Simulation summary

Calculations on ordered Ge₁.₅Si₁.₅N₄ (P-6, no. 174) ((0001) biaxial strain, ε = -0.75%) with DFT-PBE yield a calculated band-gap energy of 3.3 eV. Calculations on a sheet of WSSe (-1.6% biaxial strain in its plane) with Stillinger-Weber (force field) (remark: without LO-TO splitting) yield a highest-frequency Γ mode without LO–TO splitting of 482 1/cm. With DFT-PBE, we obtain for TaW₂ (Fmmm, no. 69) (+2.4% biaxial strain in (001), no Poisson relaxation) a mean nearest-neighbour (NN) spacing of 2.775 Å, a minimum distance from W to its nearest neighbors of 2.744 Å and a d_max from W to its first coordination shell of 3.293 Å. With CHGNet 0.3.0 (machine-learned potential), we obtain for Ba₂FeNbO₆ (P4/mmm, no. 123) (+2.4% biaxial strain in (001), no Poisson relaxation) an E(ε) − E(0) of 16.24 meV atom⁻¹ and an average in-plane normal stress (+ tensile, − compressive) of 7.503 GPa. With DFT (LDA), we obtain for BaCoSO (Cmcm, no. 63) a density of electronic states g(E) within roughly 0.2 eV on either side of the Fermi level of 0.702 states/eV per atom, a DOS spin polarization near EF of -44.59 % and a largest single-site spin moment (m_max) of 2.008 μB. In experiments on BaCoSO (Cmcm), the ordered moment is 2.75 μB (orthorhombic, BaZnSO type, for Co, neutron powder diffraction). Calculations on AgInSeS (I2₁2₁2₁, no. 24) with PBE0 yield a calculated smallest direct gap of 1.799 eV. With DFT (LDA), we obtain for CaLa₂HfO₆ (P2₁/c, no. 14) a formation energy of -3.8 eV per atom. Calculations on ordered Hf₀.₅Zr₀.₅O₂ (Pc, no. 7) with DFT-r2SCAN (remark: doubtful) yield a harmonic mean of the directional hole effective masses of 2.671 m₀. Calculations on CdZnSi (P-6m2, no. 187) with optB88-vdW yield a formation energy of 0.3 eV per atom. With DFT (LDA), we obtain for MnFe₂Ni₉ (Cmmm, no. 65) (external pressure of 6 GPa) a net magnetization of 1.1 μ_B/atom. With DFT-r2SCAN, we obtain for LiLaIn₆ (P4/mmm, no. 123) (under uniaxial strain of +3% in the [110] direction) (remark: doubtful: the k-mesh, or the interpolation on it, may be too coarse) an E(ε) − E(0) of 2.089 meV atom⁻¹ and a uniaxial stress (tension positive) of 1.218 GPa. With PET-OMat-S (machine-learned potential), we obtain for cubic perovskite BaTiO₃ ((110) biaxial strain, ε = -0.75%) a V/N of 13 Å3/atom. As measured, unstrained BaTiO3 (Pm-3m) has a volume of 12.87 Å³/atom (diffraction). Calculations on Au₅Bi (R32, no. 155) with PBE+D3(BJ) (remark: doubtful: it includes the strain energy of another functional's geometry) yield a formation energy of 0.0 eV per atom. Calculations on NbZrCN (R3m, no. 160) (external pressure of 5 GPa) with DFT-PBE yield a density of electronic states g(E) within roughly 0.2 eV on either side of the Fermi level of 0.331 states/eV per atom and a ⟨vF⟩ of 6.634 10⁵ m/s. With DFT-PBEsol, we obtain for TaAl₃ (I4/mmm, no. 139) a density of electronic states g(E) within roughly 0.2 eV on either side of the Fermi level of 0.394 states/eV per atom. Calculations on B₂PSb (R3m, no. 160) with PET-OMat-S (machine-learned potential) yield a formation energy of 0.1 eV per atom. With optB88-vdW, we obtain for GaAlTe₃ (Imma, no. 74) a V/N of 30 Å3/atom. Calculations on an ultrathin sheet of ZrReSe₄ with vdW-DF2 yield a density of electronic states g(E) within roughly 0.2 eV on either side of the Fermi level of 0.368 states/eV per atom. Calculations on BiSbTe₃ (Cc, no. 9) (external pressure of 0.5 GPa) with DFT-PBE yield a calculated band-gap energy of 0.2 eV. With DFT-PBE, we obtain for HgMnSSe (P3m1, no. 156) (remark: not the ground state) a net magnetization of 1.2 μ_B/atom. With r2SCAN+D3(BJ), we obtain for MoReS₂Se₂ (P-6m2, no. 187) a unit cell dimension a of 3.195 Å, a cell length c of 12.70 Å, a ρ of 7.458 g/cm^3, a mean nearest-neighbour (NN) spacing of 2.463 Å, a minimum distance from S to its nearest neighbors of 2.409 Å and a d_max from S to its first coordination shell of 2.409 Å. Calculations on rock-salt InSe (Fm-3m, no. 225) with DFT (LDA) yield a single-crystal elastic constant C44 of 15.41 GPa. With PET-OMat-S (machine-learned potential), we obtain for ordered InTe₀.₅S₀.₅ (Ima2, no. 46) a lowest q = 0 optical phonon frequency ν_opt (minus sign if imaginary) of -32.85 1/cm. Calculations on Cd₂Zn₂Se₃Te (Pmm2, no. 25) with DFT-PBE yield a lowest q = 0 optical phonon frequency ν_opt (minus sign if imaginary) of 38.38 1/cm. With Stillinger-Weber (force field), we obtain for wurtzite CdTe a G_Hill of 19.94 GPa, an E_VRH of 51.75 GPa, a single-crystal elastic constant C11 of 70.51 GPa, a single-crystal elastic constant C12 of 30.30 GPa, a single-crystal elastic constant C13 of 26.89 GPa and a single-crystal elastic constant C33 of 74.06 GPa. In experiments on CdTe (F-43m), the shear modulus is 14.2 GPa. In experiments on CdTe (zincblende, F-43m), the Young's modulus is 37 GPa. With DFT-PBEsol, we obtain for Cr₂Ir₃Cu₃ (P-4m2, no. 115) (external pressure of 15 GPa) a V/N of 12 Å3/atom. With r2SCAN+D4, we obtain for an ultrathin sheet of Sb₂Se₂Te (uniaxial strain of +0.75% in the sheet plane, transverse to the shortest primitive vector) a calculated band-gap energy of 1.0 eV. Calculations on Sn3GeO8 (Immm) (+1.5% shear strain between [010] and [100]) with DFT-PBE yield an E(ε) − E(0) of 0.864 meV atom⁻¹ and a tangential stress of 1.558 GPa. Calculations on NaBiTe₂ (R3m, no. 160) with PET-OMat-S (machine-learned potential) (remark: doubtful: it relaxed to a cell whose proportions differ from the given one's by over 8%; without LO-TO splitting) yield a highest-frequency Γ mode without LO–TO splitting of 165 1/cm. With PET-OMat-S (machine-learned potential), we obtain for TaIrCoAl (P4mm, no. 99) a G_Hill of 93.81 GPa, an E_VRH of 245.7 GPa, a single-crystal elastic constant C11 of 337.2 GPa, a single-crystal elastic constant C12 of 132.4 GPa, a single-crystal elastic constant C13 of 167.7 GPa and a single-crystal elastic constant C33 of 324.3 GPa. With PET-OMAD-S (machine-learned potential), we obtain for hexagonal close-packed Mg (+3% biaxial strain in (10-10), no Poisson relaxation) (remark: without LO-TO splitting) a highest-frequency Γ mode without LO–TO splitting of 219 1/cm. Measurements on unstrained Mg (hcp, P63/mmc) find a highest zone-centre phonon of 7.23 THz (290 K, Γ3+ mode, from force-constant fit to measured phonon data). Calculations on Mn₃Fe₃Sn₂ (P-6m2, no. 187) (+3% biaxial strain in (0001), no Poisson relaxation) with MACE-MPA-0 (machine-learned potential) yield an E(ε) − E(0) of 15.05 meV atom⁻¹ and an average in-plane normal stress (+ tensile, − compressive) of 5.087 GPa.